Simulation summary

Crystal & Space group & System & experiment & Method & Remark & Calculated E$_{g}$ [eV] \\
\hline
CrNbAs2Cl2 & P2/m & - & - & HSE06 & - & 0.0 \\
HfZrSiGeO8 & I-4m2 & +3.6% biaxial strain in the (001) plane & - & r2SCAN & - & 4.8 \\
Mn2CuNiIn8 & P422 & - & - & PBEsol & - & 0.0 \\
diplatinum silicide & P6$_{3}$/mmc & at a pressure of 12 GPa & - & PBE & - & 0.0 \\
Ru$_{2}$RhCoAl$_{4}$ intermetallic & P4/mmm & - & - & RPBE & - & 0.0 \\
ScY$_{2}$AlO$_{6}$ (scandium yttrium aluminum oxide) & R3 & at the lattice parameters of ScIn$_{2}$AlO$_{6}$ & - & PBEsol & - & 4.6 \\
Ru4Ge3C & R3 & - & - & HSE06 & doubtful: the step to a band edge, which was taken from another method's bands, may not hold here & 0.5 \\
Pt$_{6}$TiSi$_{2}$ (platinum titanium silicide) & P$\bar{6}$ & -1% (0001) biaxial strain & - & r2SCAN & - & 0.0 \\
InBAsSb & R3m & - & - & PBE+D3(BJ) & doubtful: the gap is so narrow that the bands may be crossed or inverted & 0.1 \\
Cu$_{4}$Cd$_{4}$AsP$_{3}$ & P$\bar{4}$3m & at the lattice parameters of Cu$_{4}$Zn$_{4}$AsP$_{3}$ & - & PBE & - & 0.0 \\
Ga$_{3}$AlO$_{6}$ (gallium aluminum oxide) & Cm & under uniaxial strain of +1% in the [001] direction & Al0.5Ga1.5O3 (alloy, monoclinic beta, C2/m): band gap = 5.15 eV (film, XPS energy loss onset) & HSE06@PBE & - & 4.4 \\
Hf2SeTe3 & P3m1 & at 6 GPa & - & HSE06 & - & 0.0 \\
lutetium orthotantalate & P2$_{1}$ & - & - & PBE & - & 3.3 \\
Zr2N2ClBr & Pmm2 & +1.6% biaxial strain in the (001) plane, other dimensions held & - & r2SCAN & - & 2.1 \\
InGaSSe & P$\bar{6}$m2 & +2% biaxial strain parallel to (0001), zero out-of-plane strain & - & PBE+D3(BJ) & - & 0.3 \\
InAlN2 & P3m1 & -1.5% uniaxial strain along [0001] & Al0.5In0.5N (alloy, wurtzite, P63mc): optical gap = 2.56 eV (film, sputtered on sapphire, degenerate n-type 10^20-10^21 cm-3, Burstein-Moss shifted) & r2SCAN & - & 1.1 \\